Calculated properties

DFT (r2SCAN) predicts that Ag$_2$AuS$_2$ (C2/m) has an average volume per atom of 21.6 Å^3/atom.
DFT (PBEsol) gives CuZnHgBSe4 (I-4) (-1% uniaxial strain along [100]) an average volume per atom of 20.5 Å^3/atom.
DFT (PBEsol) gives Al$_2$GaB$_2$Sb$_5$ (R3m) (external pressure of 6 GPa) an average volume per atom of 22.6 Å^3/atom.
DFT (r2SCAN) predicts that strontium yttrium ruthenate (C2/m) has an average volume per atom of 13.7 Å^3/atom.
vdW-DF3-opt2 predicts that PbRb$_2$Br$_2$I$_2$ (I4/mmm) has an average volume per atom of 44.3 Å^3/atom.
PET-MAD-S 1.6+D3(BJ) (machine-learned potential) predicts that AtIBr$_2$ (Cmc2$_1$) (remark: doubtful: it relaxed to a cell whose proportions differ from the given one's by over 8%) has an average volume per atom of 41.5 Å^3/atom.
DFT (PBEsol) gives HgCu$_2$Sr$_2$O$_2$Se$_2$ (I4/mmm) an average volume per atom of 18.4 Å^3/atom.
DFT (PBEsol) gives Mn$_2$LaGeSi (I4mm) (under biaxial strain of +0.5% in the (001) plane) an average volume per atom of 17.0 Å^3/atom.
rVV10 predicts that C10H6F2AuI4N2 (P-1) has an average volume per atom of 16.9 Å^3/atom.
DFT (r2SCAN) predicts that Ti$_2$Ba$_3$O$_3$S$_4$ (P6$_3$) has an average volume per atom of 23.0 Å^3/atom.
hybrid DFT (HSE06) predicts that Cd6BeS3Te4 (R3m) (at 4 GPa) has an average volume per atom of 27.1 Å^3/atom.
DFT (PBEsol) predicts that Pd3Co2In2 (C2/m) (-3% biaxial strain in the (100) plane) has an average volume per atom of 14.6 Å^3/atom.
DFT (PBEsol) predicts that BiLu$_5$Se$_4$ (Immm) has an average volume per atom of 22.9 Å^3/atom.
DFT (PBEsol) gives Ag2Cu3Al5 (Cm) (-1.6% biaxial strain in the (100) plane) an average volume per atom of 14.7 Å^3/atom.
DFT (r2SCAN) gives Cd$_3$ZnSTe$_3$ (P3m1) an average volume per atom of 31.2 Å^3/atom.
AM05 gives CsRbH2 (P4/mmm) (+1.2% biaxial strain in the (110) plane) an average volume per atom of 25.8 Å^3/atom.
DFT (r2SCAN) predicts that Sn$_3$YN$_4$ (P6$_3$/mmc) has an average volume per atom of 14.6 Å^3/atom.
DFT (r2SCAN) predicts that beta-aluminum titanate (under biaxial strain of +2.4% in the (001) plane) has an average volume per atom of 10.5 Å^3/atom.
DFT (r2SCAN) gives AuNaKFrTe$_2$ (P3m1) an average volume per atom of 36.5 Å^3/atom.
SCAN predicts that chalcopyrite CuBSe$_2$ (I$\bar{4}$2d) has an average volume per atom of 16.7 Å^3/atom.
DFT (PBEsol) predicts that Al$_3$ReZr$_3$Si$_2$ (P$\bar{6}$2m) has an average volume per atom of 17.0 Å^3/atom.
DFT (PBEsol) gives BiBa$_2$KO$_5$ (Immm) (under biaxial strain of -0.5% in the (010) plane) an average volume per atom of 18.4 Å^3/atom.
GFN1-xTB (tight binding) predicts that B$_3$N$_2$P (Fmm2) (external pressure of 1 GPa) has an average volume per atom of 11.1 Å^3/atom.
HSE06+D3 predicts that C6H8O5 (P2/c) (at 1 GPa) has an average volume per atom of 7.9 Å^3/atom. Experiment gives C6H8O5 (P2/c) at ambient pressure a volume of 8.54 Å³/atom (203 K, diffraction).
DFT (r2SCAN) predicts that Co$_7$Ag (P$\bar{6}$m2) has an average volume per atom of 11.5 Å^3/atom.
hybrid DFT (HSE06) predicts that VLiTe$_2$ (P6$_3$/mmc) has an average volume per atom of 21.0 Å^3/atom.
DFT (r2SCAN) predicts that FeMnSi$_2$ (P4/mmm) has an average volume per atom of 10.3 Å^3/atom.
DFT (PBEsol) predicts that MgGeAl$_2$In$_2$O$_8$ (Cm) has an average volume per atom of 11.4 Å^3/atom.
DFT (PBEsol) predicts that Al$_3$Ti$_6$C$_2$N (P6$_3$22) (under biaxial strain of +0.75% in the (0001) plane) has an average volume per atom of 13.5 Å^3/atom.
DFT (PBEsol) predicts that Ru$_2$MoNb$_3$ (P4/mmm) has an average volume per atom of 15.7 Å^3/atom.
hybrid DFT (HSE06) predicts that Zn$_2$Cu$_4$SiGeSe$_6$Te$_2$ (Pm) has an average volume per atom of 23.1 Å^3/atom.
DFT (r2SCAN) gives BiSn$_3$InCu$_3$ (Pmm2) (external pressure of 1.5 GPa) an average volume per atom of 22.2 Å^3/atom.